Q: What does SevenNet-0 (machine-learned potential) give for Ti4CrFe2Ir (space group R3m, rhombohedral)?
A: The C44 is 45.63 GPa.

Q: What does SevenNet-l3i5 (machine-learned potential) give for LaGdCuO4 (space group Cmmm, orthorhombic)?
A: The frequency of the highest optical mode at Γ in the computed cell is 559.0 cm^-1 and the energy difference ΔE with respect to the I4mm ordered configuration is 3.409 meV atom⁻¹.

Task: estimate the PET-OMAD-S (machine-learned potential) result for Ag2Se (space group Fm-3m, cubic) (ε_biax = -1.2% in the (001) plane).
Answer: strain energy per atom -0.418 meV atom⁻¹ and average in-plane stress (tensile positive) 0.260 GPa

Task: estimate the SevenNet-l3i5 (machine-learned potential) result for Nb2TiRuO8 (space group P2/m).
Answer: softest optical mode frequency at q = 0 (negative if unstable) 59.76 cm^-1

Task: estimate the WC result for LaReSbBi (space group I4/mmm).
Answer: density of states within about 0.2 eV of the Fermi energy 0.770 states/eV per atom

Q: What does AM05 give for Ca3AsCl3 (space group Pm-3m, cubic)?
A: The reciprocal of the direction-averaged inverse hole effective mass is 0.381 m₀.

Experimentally, unstrained Zr2CSn (211 MAX phase, P63/mmc) has a = 3.358, c = 14.57 Å. Experimentally, unstrained Zr2CSn (P63/mmc) has a density of 7.2 g/cm³ (theoretical density from lattice parameters).
Task: estimate the r2SCAN result for Zr2CSn MAX phase (space group P6_3/mmc, hexagonal) (ε_biax = +1.5% in the (0001) plane).
Answer: cell length a 3.430 Å, c-axis length 14.49 Å, volumetric mass density 7.043 g/cm^3, average nearest-neighbor distance 2.525 Å, smallest first-neighbour distance of zirconium 2.332 Å and longest Zr bond length in the first coordination shell 2.332 Å

Task: estimate the HSE06 result for ordered MnSe0.5Te0.5 (space group P3m1, trigonal) (at the lattice parameters of Zn2SeTe).
Answer: magnetic moment 2.5 μ_B/atom

Task: estimate the MACE-MPA-0 (machine-learned potential) result for HgInAlTe4 (space group I-4).
Answer: formation enthalpy -0.4 eV atom⁻¹

Q: What does PBE give for ordered Ga0.4Al0.6As (space group I-4m2, tetragonal) (ε_biax = +1.6% in the (001) plane) (remark: without LO-TO splitting)?
A: The highest optical phonon frequency at Γ is 365 cm^-1.

Q: What does r2SCAN give for AgCu2Sn (space group P-6m2, hexagonal)?
A: The density of states within about 0.2 eV of the Fermi energy is 0.396 states/eV per atom and the mean magnitude of the group velocity on the Fermi surface is 9.885 10⁵ m/s.

Task: estimate the PBE+D3(BJ) result for ordered ZrS1.5Se0.5 (space group P-3m1, trigonal) (at the lattice parameters of Mo2S3Se).
Answer: density of states within about 0.4 eV of the Fermi energy 0.546 states/eV per atom

Q: What does PBE give for La3Y3TaNbSe14 (space group P1, triclinic) (remark: doubtful)?
A: The electron effective mass m* is 1.22 m₀.

Q: What does r2SCAN give for Li2PtGa (space group F-43m, cubic)?
A: The density of states within about 0.2 eV of the Fermi energy is 0.322 states/eV per atom and the mean magnitude of the group velocity on the Fermi surface is 9.107 10⁵ m/s.

Q: What does PBE give for NiNbO4 (space group Immm, orthorhombic) (at the lattice parameters of FeNbO4)?
A: The density of states within about 0.4 eV of the Fermi energy is 0.427 states/eV per atom and the maximum local spin moment is 0.774 μB.

In the lab, unstrained LaSb5O12 (R-3m) shows a volume of 13.96 Å³/atom (293 K, diffraction).
Task: estimate the revPBE result for LaSb5O12 (space group R-3m, rhombohedral) (ε_biax = +2.4% in the (0001) plane).
Answer: V/N 16 Å^3/atom

Task: estimate the PET-OMat-S (machine-learned potential) result for In2MnPbTe4 (space group I-42m, tetragonal).
Answer: frequency of the highest optical mode at Γ in the computed cell 164.3 cm^-1

Task: estimate the PBE result for Na6Sn2S7 (space group C2/c, monoclinic).
Answer: smallest first-neighbour distance of tin 2.390 Å and longest Sn bond length in the first coordination shell 2.466 Å

Q: What does PBE give for ordered Cs0.5Rb0.5F (space group P4/mmm, tetragonal) (remark: doubtful)?
A: The reciprocal of the direction-averaged inverse hole effective mass is 1.992 m₀.

Q: What does HSE06 give for Sc5InN6 (space group P2/m, monoclinic)?
A: The calculated minimum direct energy gap is 1.558 eV.

Q: What does r2SCAN give for ScBiFe2O6 (space group R3)?
A: The calculated minimum direct energy gap is 1.670 eV.

Task: estimate the PBE result for La2PbTiO6 (space group I4/m).
Answer: formation enthalpy -2.7 eV atom⁻¹

Q: What does PBE give for Ga3AlN3P (space group P3m1, trigonal) (ε_biax = -0.75% in the (0001) plane)?
A: The density of states within about 0.2 eV of the Fermi energy is 0.061 states/eV per atom, the strain energy per atom is 1.368 meV atom⁻¹ and the average in-plane stress (tensile positive) is -2.110 GPa.

Q: What does MACE-MPA-0 (machine-learned potential) give for TiNbO4 (space group I-4m2, tetragonal) (under uniaxial strain of +0.8% in the [110] direction)?
A: The strain energy per atom is 0.346 meV atom⁻¹ and the uniaxial stress (+ tensile, − compressive) is 1.107 GPa.